| Compound | Space group | Functional | Result | measured |
|---|---|---|---|---|
| PbBiF5 | P1 | HSE06 hybrid DFT | calculated band gap E_g 5.74 eV | - |
| NbNiGe (niobium nickel germanide) | No. 139 | r2SCAN meta-GGA | real part of the relative permittivity at 633 nm 6.1; imaginary relative permittivity (2nk) at 633 nm 25 | - |
| C6HOF5 | No. 14 | HSE06 hybrid DFT | calculated direct band gap 4.56 eV; calculated band gap including spin-orbit coupling 4.46 eV | - |
| Cu-Ag-Au compound CuAgAu2 | No. 123 | r2SCAN meta-GGA | ⟨ε_2^inter⟩ (800–2500 nm) 13 | - |
| Li2Sb4S7 | No. 2 | r2SCAN+rVV10 | calculated direct band gap 1.49 eV; calculated band gap including spin-orbit coupling 1.24 eV | - |
| La4O4Se3 | Amm2 | HSE06 hybrid DFT | calculated band gap E_g 2.24 eV | band gap 1.89 eV (diffuse reflectance) |
| RbAg2MnBr8 (rubidium silver manganese bromide) | No. 2 | r2SCAN+U+rVV10 | closest Ag–Br contact distance 2.54 Å; closest Mn–Br contact distance 2.60 Å; closest Rb–Br contact distance 3.55 Å | - |
| Sr3Cr2O6 (strontium chromium oxide) | No. 139 | r2SCAN+U | average atomic basin volume of strontium from Bader analysis 16.1 Å³; average atomic basin volume of chromium from Bader analysis 8.9 Å³; average atomic basin volume of oxygen from Bader analysis 14.0 Å³ | - |